Computed values

hexagonal AgKCl2 (space group P63mc); r²SCAN+rVV10; ΔEf -1.44 eV atom⁻¹
LiReO3 (space group Pnma); r2SCAN meta-GGA; cell volume per atom 10.0 Å^3/atom
monoclinic WReO6H (space group Pm); r2SCAN meta-GGA; density 7.16 g/cm^3; energy relative to competing phases 37 meV per atom; atomisation energy per atom 5.71 eV atom⁻¹; DOS(EF) 0.23 per eV per atom
hexagonal Al5PdLu3 (space group P-62m); r2SCAN meta-GGA; total magnetic moment per atom 0.00 Bohr magnetons per atom
double perovskite WZnBa2O6; an optimally tuned hybrid (PBE-based); tuned fraction of short-range exact exchange 21.4 %; spread of the WF selected for tuning 1.47 Å²
SrMgCoIn4 (space group P4/mmm); r2SCAN meta-GGA; shear modulus 34 GPa; Young's modulus 83 GPa
orthorhombic Ni3Li2F12 (space group Cmm2); r2SCAN meta-GGA; density 3.92 g/cm^3; energy relative to competing phases 39 meV per atom; atomisation energy per atom 3.80 eV atom⁻¹
orthorhombic Ta7Hf6B16 (space group Imm2); r2SCAN meta-GGA; cell volume per atom 11.1 Å^3/atom
NaF3 (space group C2/m); r2SCAN meta-GGA; shear modulus 10.7 GPa; Young's modulus 28 GPa
monoclinic PbHSI (space group C2/m); optB86b-vdW; theoretical energy band gap 1.86 eV
K2Tl8Se5 (space group C2); r²SCAN+rVV10; shear modulus 10.9 GPa; Young's modulus 27.2 GPa
monoclinic NbI5 (space group C2/m); optB86b-vdW; total magnetic moment per atom 0.00 Bohr magnetons per atom
isokite (CaMgPO4F); r2SCAN meta-GGA; density 3.27 g/cm^3; energy relative to competing phases -17 meV per atom; atomisation energy per atom 5.65 eV atom⁻¹ [measured: density = 3.27 g/cm³ (isokite)]
SmMg5Tl3 (space group Amm2); r2SCAN meta-GGA; ΔEf -0.19 eV atom⁻¹
orthorhombic La4N2S3 (space group Pnnm); r2SCAN meta-GGA; cell volume per atom 23.9 Å^3/atom
cubic AlLaO3; DFT (PBE); cell volume per atom 11.1 Å^3/atom [measured: volume = 11.08 Å³/atom (diffraction)]
rhombohedral Sn3PbPd2 (space group R3m); r2SCAN meta-GGA; ΔEf -0.30 eV atom⁻¹
trigonal Bi2Ge2Po2Te3 (space group P3m1); r²SCAN+D4; ΔEf -0.11 eV atom⁻¹
Ba2B5O9Cl (space group C2); G0W0 from r²SCAN (with r²SCAN's spin-orbit coupling added); theoretical min. direct gap (G0W0, incl. SOC) 8.09 eV; theoretical difference between the direct and fundamental band gaps (G0W0+SOC) 0.18 eV
Pd5Be2Tl (space group P4/mmm); r2SCAN meta-GGA; cell volume per atom 13.9 Å^3/atom
orthorhombic Ta2CaS4 (space group Pnnm); r2SCAN meta-GGA; cell volume per atom 19.8 Å^3/atom
MnPd2N (space group I4/mmm); DFT (PBE); cell volume per atom 12.5 Å^3/atom
monoclinic BiLaOS2; r²SCAN+rVV10; total magnetic moment per atom 0.00 Bohr magnetons per atom
orthorhombic InBiO3 (space group Pnma); r²SCAN+rVV10; density 9.08 g/cm^3; energy relative to competing phases 23 meV per atom; atomisation energy per atom 4.35 eV atom⁻¹